Calculated properties

rhombohedral PdNi7 (11-20) (R-3m), 3.8 Å film
functional: r2SCAN
WF: 4.41 eV

tetragonal YScCu (P4/nmm), neutral missing Cu atom (v_Cu), 24-atom cell
functional: PBEsol
density of states within about 0.4 eV of the Fermi energy: 1.160 states/eV per atom

delta-Al3Ni2 (P-3m1), Pb substituting for Al (11-fold site), 1 in 18
functional: LDA
density of states within about 0.4 eV of the Fermi energy: 0.278 states/eV per atom

rhombohedral ordered Sc0.2In0.6Ga0.2N (11-20) (R3m), 3.4 Å film
functional: PET-OMat-S (machine-learned potential)
surface energy: 1.08 J m⁻²

hexagonal Mn3Ga, Fe on the Ga site (Fe_Ga), 1 in 6
functional: r2SCAN
remark: not the ground state
cell length a: 5.501 Å
c lattice constant: 4.448 Å
average of the 12 shortest interatomic distances from the doping site: 2.704 Å
change in cell volume per atom: 1.099 %

orthorhombic Ca5AuSi2 (Fmmm), Hf on the Ca site (Hf_Ca) (site 2 of 3), 1 in 20
functional: r2SCAN+rVV10+SOC
density of states within about 0.4 eV of the Fermi energy: 0.523 states/eV per atom

orthorhombic TlCdBr3 (001) (Pnma), 22.8 Å film
functional: HSE06
average nearest-neighbor distance ⟨dNN⟩: 2.851 Å
height difference between the highest and lowest nuclei in the film: 22.08 Å
shortest nearest-neighbor distance: 2.666 Å

monoclinic Rb4K2Fe2O5 (Cm), neutral missing O atom (v_O) (site 3 of 3), 26-atom cell
functional: HSE06
calculated widest DOS gap near the Fermi level EF: 1.658 eV
calculated E_LUMO − E_HOMO: 0.314 eV
net magnetic moment of the simulation cell (spin only): 2 Bohr magnetons
largest on-site spin moment: 3.380 Bohr magnetons

γ-GaSe, Re on the Ga site (Re_Ga) (site 2 of 2), 12.5% Re
functional: PBEsol+SOC
calculated widest DOS gap near the Fermi level EF: 0.308 eV
experiment: undoped GaSe (R3m): band gap 2.0 eV

hexagonal Ag3In (P63/mmc)
functional: r2SCAN
cell length a: 5.944 Å
c lattice constant: 4.794 Å

orthorhombic LaCe2In2 (Imm2)
functional: PET-OMat-S (machine-learned potential)
mean atomic volume: 30.4 Å3/atom

monoclinic Ga3Al3NAs5 (Pm), neutral Ga antisite on the Al site (Ga_Al) (next to 1 N), 24-atom cell
functional: HISS
density of states within about 0.4 eV of the Fermi energy: 0.003 states/eV per atom